tetragonal BaCdPF [P4/nmm], +3% equibiaxial strain in (001) by DFT-LDA => unit-cell edge length a 4.380 Å, unit cell dimension c 8.887 Å, density ρ 5.837 g/cc, nearest-neighbor distance averaged over all atoms 2.640 Å, d_min(Cd–first shell) 2.686 Å, maximum distance from Cd to its first-shell neighbors 3.097 Å; vs observed: unstrained BaCdPF (P4/nmm): a = 4.33 Å (powder)
tetragonal SrZnOsO4 [I4mm], at p = 3 GPa by GGA-PBEsol => unit-cell edge length a 3.762 Å, unit cell dimension c 12.42 Å, density ρ 7.695 g/cc, nearest-neighbor distance averaged over all atoms 1.969 Å, d_min(O–first shell) 1.882 Å, maximum distance from O to its first-shell neighbors 2.139 Å